Calculated properties

Ba2MnTeO6 [Fm-3m] (-0.75% biaxial strain parallel to (001)) was studied in DFT-PBEsol (remark: not the ground state), where its largest spin moment on one atom equals 4.065 μB, its energy relative to the unstrained cell equals 0.787 meV/atom and its mean in-plane stress, positive in tension equals -1.408 GPa. When unstrained Ba2MnTeO6 (Fm-3m) is measured, the ordered moment is 4.34 μB (for Mn, 2.1 K, neutron powder diffraction).